Computed values

compound & space group & system & theory & remark & result & expt. \\
\hline
ordered Hf₀.₅Ti₀.₅S₂ & P3̄m1 & - & DFT (LDA) & without LO-TO splitting & highest-frequency Γ mode without LO–TO splitting 366 cm^-1 & - \\
Ni₅Au₂ & C2/m & -2% biaxial strain in the (001) plane & DFT-PBEsol & - & DOS near EF (about ±0.2 eV) 1.711 states/eV per atom; spin polarization near the Fermi level -77.60 %; maximum local spin moment 0.556 μ_B & - \\
Ru2FeV & Fm-3m & on the lattice of Ru2FeSn & DFT-PBEsol & - & ⟨dNN⟩ 2.662 Å; V-site bond length averaged over the 8 nearest neighbours 2.662 Å & - \\
MnSe₂ & Pnma & - & DFT (LDA) & doubtful: it includes the strain energy of another functional's geometry & formation energy per atom -0.36 eV per atom & MnSe2 (Pa-3): formation enthalpy = -180.5 kJ/mol (single crystal, 298.15 K, recalculated from 630-760 K with estimated heat capacity, emf) \\
orthorhombic ZnAs & - & - & PET-OMat-S (machine-learned potential) & - & volume per atom 20.1 Å^3/atom & volume = 19.49 Å³/atom (300 K, diffraction) \\
TiTaO₄ & I4̄m2 & +2% uniaxial strain along [100], other dimensions held & revPBE & - & magnetic moment per atom 0.13 μ_B/atom & - \\
InBiS₂ & P6̄m2 & at 3 GPa & DFT-PBEsol & - & (V − V0)/V0 -8.428 % & - \\
CuH₄NiO₄ & P1̄ & - & DFT-HSE06 & - & magnetic moment per atom 0.30 μ_B/atom & - \\
Mg₂ZnO₃ & P3̄m1 & - & DFT-PBEsol & without LO-TO splitting & highest-frequency Γ mode without LO–TO splitting 615 cm^-1 & - \\
MnBr2 & C2/m & +0.8% biaxial strain in the (001) plane & r2SCAN+rVV10 & - & distance from bromine to the furthest atom in its first coordination sphere 2.693 Å; out-of-plane strain ε⊥ for the (001) orientation -0.561 % & - \\
PtS₂ & P3̄m1 & +1% biaxial strain in the (0001) plane & r2SCAN+rVV10 & doubtful: it relaxed to a cell whose proportions differ from the given one's by over 8% & lowest q = 0 optical phonon frequency ν_opt (minus sign if imaginary) 301.8 cm^-1 & - \\
Ba₂SnTiO₆ & P4/mmm & -3% biaxial strain in the (001) plane & rigid-ion Morse (force field) & - & E_strained − E_unstrained 21.26 meV/atom; avg. in-plane stress (+ = tension) -8.899 GPa & - \\